Simulation summary

Compound, Space group, System, Theory, Remark, Result, expt.
NiWO4, P2/c, +0.75% biaxial strain in the (010) plane, r2SCAN meta-GGA, not the ground state; without LO-TO splitting, highest optical phonon frequency at Γ 870 1/cm, "unstrained NiWO4 (monoclinic wolframite, P2/c): highest zone-centre phonon 892 cm⁻¹ (single crystal, 300 K, polarized Raman scattering)"
ordered Sc0.25Ga0.25Al0.5N, No. 65, -1.2% uniaxial strain along [100], PET-OMat-S (machine-learned potential), -, volume per atom 9.6 A^3/atom, -
ordered Mg0.25Cd0.5Hg0.25Te, No. 6, -, rSCAN, -, calculated electronic band gap 0.87 eV, -
ordered Cd0.5Zn0.5S, No. 160, -1.6% uniaxial strain along [0001], r2SCAN+rVV10, -, calculated smallest valence-to-conduction band gap at the same k-point 1.823 eV, -
Hg3STe2, No. 9, -, DFT (PBEsol), -, E_form -0.15 eV/atom, -
InAl4As4Sb, R3m, -, rev-vdW-DF2, -, directionally averaged hole effective mass (harmonic mean) 0.210 mₑ, -
LaScSe2O2, No. 41, -, HISS, -, volume per atom 18.6 A^3/atom, -
Sc2CuAl3, Cm, -, DFT (PBEsol), -, E_form -0.45 eV/atom, -
Ni6In2C, No. 225, -, HSE06 hybrid DFT, -, min. optical phonon freq. at Γ (imag. as negative) 93.22 1/cm, -
YAu2As2, No. 164, -, r2SCAN meta-GGA, -, volume per atom 21.5 A^3/atom, -
InSi3C3N, No. 6, -, SCAN+rVV10, -, volume per atom 11.3 A^3/atom, -
AlGa3Sb3P, R3m, -, HSE06 hybrid DFT, -, calculated electronic band gap 0.69 eV, -